Calculated properties

MoPt2 (Immm), +1.6% biaxial strain in the (100) plane; r2SCAN+SOC; volume: 15.4 Å³/atom; vs experiment: unstrained MoPt2 (Immm): volume 14.77 Å³/atom (diffraction)
monoclinic As₄SeS₃Cl₄ (Cm); SevenNet-0+D3(BJ) (machine-learned potential) (remark: doubtful: it relaxed to a cell whose proportions differ from the given one's by over 8%); volume: 23.7 Å³/atom
tetragonal AuBiO₄ (I4̄); PBEsol; volume: 15.9 Å³/atom
tetragonal BaAu₂GaGe (I4̄m2), under biaxial strain of -1.5% in the (110) plane; r2SCAN; volume: 23.0 Å³/atom
orthorhombic CsBaBr₃ (Pnma); PBEsol; volume: 39.9 Å³/atom
tetragonal ordered K₀.₅Na₀.₅ZnBi (P4mm); r2SCAN+SOC; volume: 29.0 Å³/atom
Ca2PdO4 (Cmmm); WC; volume: 14.2 Å³/atom
monoclinic Sr₂AgAuO₄ (C2/m), under biaxial strain of -0.5% in the (100) plane; PET-OMat-S (machine-learned potential); volume: 16.1 Å³/atom
tetragonal ordered Hf₀.₅Zr₀.₅GeAs (P4mm); LAK; volume: 19.3 Å³/atom
tetragonal Bi₂O₂Se (I4/mmm); PBEsol; volume: 18.2 Å³/atom; vs experiment: volume 18.49 Å³/atom (diffraction)
TaNbBi2O10 (Amm2); HISS; volume: 17.8 Å³/atom
trigonal Cd₂OS (P3m1), under 0.5 GPa pressure; LDA; volume: 19.6 Å³/atom